First-principles data

| Compound | Symmetry | Case | Theory | Remark | Volume per atom [A^3/atom] | lab value |
|---|---|---|---|---|---|---|
| Sr3Ca3Sn2O | P3m1, trigonal | periodic 1/1 multilayer | DFT-PBEsol | - | 28.3 | - |
| Ti2Co3Ir3 | R-3m | 1 + 1 superlattice | SOGGA | - | 12.7 | - |
| MgMnSe2 | P4/mmm | 1 + 1 superlattice | rSCAN | not the ground state | 20.3 | - |
| rock-salt ZnS | Fm-3m, cubic | - | DFT-r2SCAN | - | 16.2 | ZnS (4-layer polytype, P63mc): volume 19.81 Å³/atom (diffraction) |
| Pt6SnPb | Fm-3m, cubic | periodic 1/1 multilayer | LAK | - | 17.7 | - |
| InSn | P4/mmm, tetragonal | periodic 1/1 multilayer | r2SCAN-L | - | 27.3 | - |
| BiInAs2 | R3m, rhombohedral | - | PET-OMAD-S (machine-learned potential) | - | 24.6 | - |
| CdI2-type HfTe2 | - | - | rVV10 | - | 31.3 | - |
| BaSrZr2As4 | P-3m1, trigonal | periodic 2/2 multilayer | DFT-PBEsol | - | 24.9 | - |
| CaPd2SiP | I4mm, tetragonal | - | SevenNet-l3i5 (machine-learned potential) | - | 17.3 | - |
| FeCoNi2 | P4/mmm, tetragonal | - | EAM (force field) | - | 11.1 | - |
| orthorhombic VIr | - | - | r2SCAN+SOC | - | 13.6 | volume 13.67 Å³/atom (diffraction) |
| MgCoPtSi2 | Amm2, orthorhombic | periodic 2/2 multilayer | DFT-r2SCAN | - | 15.1 | - |
| VMoNi4 | Pmmm, orthorhombic | periodic 1/1 multilayer | DFT-HSE06 | - | 11.5 | - |
| BaSrCaSnO | Pmmm | 1 + 1 superlattice | SG4 | - | 26.9 | - |
| CdSbP | R3m, rhombohedral | - | PET-OMat-S (machine-learned potential) | - | 24.6 | - |